At the DFT (PBE) level, α-quartz GeO2 (P3221) shows a V/N of 14.4 Å3/atom. As measured, GeO2 (P3221) has a volume of 13.54 Å³/atom (298 K, diffraction).
According to PET-OMat-S (machine-learned potential), InAuSb$_2$ (P3m1) has a V/N of 33.1 Å3/atom.
According to PET-OMat-S (machine-learned potential), RbLi2CaSe4 (I4mm) has a V/N of 24.0 Å3/atom.
At the DFT (PBE) level, cubic perovskite CaHfO$_3$ shows a V/N of 13.8 Å3/atom.
According to revPBE+D3(BJ), hcp Ag (P6$_3$/mmc) (-1% biaxial strain in the (0001) plane) has a V/N of 16.5 Å3/atom. Measurements on unstrained Ag (P63/mmc) find a volume of 17.81 Å³/atom (diffraction).
According to r2SCAN meta-GGA, Cd3SeTe2 (C222) (-4.5% biaxial strain in the (100) plane) has a V/N of 28.4 Å3/atom.
According to DFT (PBE), Ga$_2$AlN$_2$Sb (P3m1) has a V/N of 16.9 Å3/atom.
According to DFT (PBE), Al6P5N (P31m) (+1.2% biaxial strain in the (0001) plane) has a V/N of 19.3 Å3/atom.
According to DFT (PBEsol), HgZnTe2 (R3m) has a V/N of 31.0 Å3/atom.
According to PET-OMat-S (machine-learned potential), Pb$_6$S$_5$Se (C2/m) has a V/N of 27.6 Å3/atom.
At the PET-OMat-S (machine-learned potential) level, Fe$_2$PtPd (Pmm2) shows a V/N of 13.9 Å3/atom.
According to DFT (PBE), Ta$_2$CrC$_3$ (Immm) has a V/N of 10.6 Å3/atom.
At the SevenNet-0 (machine-learned potential) level, CaFe$_2$O$_4$ (Cmcm) (+1% uniaxial strain along [001]) shows a V/N of 11.2 Å3/atom.
According to MACE-MPA-0 (machine-learned potential), FeB-type TiSi (Pnma) (-1.5% biaxial strain in the (010) plane) has a V/N of 14.4 Å3/atom.
At the SevenNet-l3i5 (machine-learned potential) level, PbHfO2F2 (R3m) shows a V/N of 14.2 Å3/atom.
At the DFT (PBE) level, SiO$_2$ (P6$_3$22) (+1.5% biaxial strain in the (11-20) plane) shows a V/N of 16.7 Å3/atom. When unstrained SiO2 (P3121) is measured, the volume is 12.62 Å³/atom (diffraction).